Calculated properties

r2SCAN+rVV10 gives orthorhombic CdMg2Se2Te (space group Cmc2_1, orthorhombic) a theoretical bandgap of 2.43 eV.
DFT-r2SCAN gives CuMg30GaV16O72 (space group P3) a theoretical bandgap of 1.16 eV.
DFT-r2SCAN predicts that TiV2O4 (space group P1) has a theoretical bandgap of 0.00 eV.
DFT-HSE06 gives rhombohedral LaB3O6 (lanthanum metaborate) (space group R-3c, rhombohedral) a theoretical bandgap of 7.19 eV.
DFT-HSE06 gives orthorhombic Ba2CdO5Zr (space group Ima2, orthorhombic) a theoretical bandgap of 3.40 eV.
G0W0 with spin-orbit coupling gives monoclinic SeSiSr4Te (space group Cc, monoclinic) a theoretical bandgap of 1.83 eV.
DFT-HSE06 gives LaInN2 (space group Pnma) a theoretical bandgap of 1.66 eV.
an optimally tuned hybrid with spin-orbit coupling predicts that triclinic In7Ir8K15O30 (space group P-1, triclinic) has a theoretical bandgap of 2.99 eV.
r2SCAN+rVV10 gives tetragonal Ba7BiCu2 (space group P4bm, tetragonal) a theoretical bandgap of 0.00 eV.
DFT-HSE06 predicts that tetragonal AsBaFZn (space group P4/nmm, tetragonal) has a theoretical bandgap of 1.00 eV.
DFT-HSE06 predicts that orthorhombic Br5Cs3Cu2 (space group Pnma, orthorhombic) has a theoretical bandgap of 3.90 eV.
DD-RSH-CAM with spin-orbit coupling predicts that tetragonal AlCuP4Si2 (space group I-4, tetragonal) has a theoretical bandgap of 1.64 eV.
When ZnI2 (I41/acd) is measured, the band gap is 4.75 eV. r2SCAN+rVV10 predicts that triclinic ZnI2 (zinc diiodide) (space group P1, triclinic) has a theoretical bandgap of 2.86 eV.
DFT-r2SCAN gives NaHf4Zr2Al6C9Bi2 (space group P-3m1) a theoretical bandgap of 0.00 eV.
DFT-HSE06 predicts that orthorhombic Ce2O4Sr (space group Cmcm, orthorhombic) has a theoretical bandgap of 1.56 eV.
DFT-HSE06 predicts that tetragonal GdI2KLa2O4 (space group P4/mmm, tetragonal) has a theoretical bandgap of 3.61 eV.
Experimentally, MoO3 (orthorhombic alpha-MoO3, Pnma) has a band gap of 3.2 eV. DFT-r2SCAN predicts that monoclinic MoO3 (molybdenum(VI) oxide) (space group C2/c, monoclinic) has a theoretical bandgap of 2.41 eV.
DFT-r2SCAN predicts that monoclinic CsGe2La5Te4 (space group P2_1/m, monoclinic) has a theoretical bandgap of 0.16 eV.
optB86b-vdW gives triclinic Bi5FHfN4O19 (space group P1, triclinic) a theoretical bandgap of 2.34 eV.
DFT-r2SCAN predicts that orthorhombic Al2BaCu3 (space group Cmmm, orthorhombic) has a theoretical bandgap of 0.00 eV.
As measured, As4Th3 (I-43d) has a band gap of 0.39 eV (experimental value quoted from Schoenes et al.). DFT-HSE06 gives orthorhombic As4Th3 (space group Pnma, orthorhombic) a theoretical bandgap of 0.00 eV.
Measurements on CuGaSSe (I-42d) find an optical gap of 1.92 eV (temperature not clearly stated, probably 77 K, absorption). r2SCANh gives orthorhombic CuGaSSe (space group I2_12_12_1, orthorhombic) a theoretical bandgap of 1.66 eV.
DFT-HSE06 gives Ag6Al8S15 (space group F23) a theoretical bandgap of 2.51 eV.
DD-RSH-CAM with spin-orbit coupling predicts that monoclinic As4CdHgSi2 (space group Pc, monoclinic) has a theoretical bandgap of 1.08 eV.